First-principles data

crystal, symmetry, system, method, remark, result
Cu2HgSnTe2Se2, C2, -, r²SCAN+rVV10, -, particle elongation (Gibbs–Wulff construction) 1.02; ECS flatness 1.114; weighted surface energy γ̄ (Wulff shape) 0.47 J m-2; formation energy of a 5 nm nanoparticle -0.135 eV per atom; sphericity (Wulff construction) 0.95
Nb5GaSb2, I4/mcm, -, r²SCAN, -, mass per unit volume 8.84 g/cm3; ΔE vs. competing phases 9 meV atom⁻¹; cohesive energy 5.40 eV per atom; electronic density of states at the Fermi level N(EF) 0.45 per eV per atom
Cs4Ga2Se5, P-1, -, r²SCAN+rVV10, -, E_f -1.26 eV per atom
PbPo, Fm-3m, (210) facet, r²SCAN+rVV10, -, γ_surf 0.39 J m-2
Li3Cu8, P-1, -, RPBE, +0.96 eV and +0.61 eV on other faces, H adsorption energy minus OH adsorption energy (RPBE) 0.22 eV
CaTa2O6, Pm-3, "(100) facet, atoms: as cut", r²SCAN, -, E_vac − E_VBM (semilocal DFT) 6.66 eV; semi-local DFT electron affinity (EA) 3.67 eV
Bi2OSe2, P4/nmm, -, vdW-DF-cx, -, magnetization M 0.00 Bohr magnetons per atom
tilasite (CaMg(AsO4)F), -, -, "a hybrid's calculation of manganese's light (HSE06 ΔSCF on r²SCAN+U's structure, scaled to measurement)", -, Mn²⁺ photoluminescence (PL) energy 1.844 eV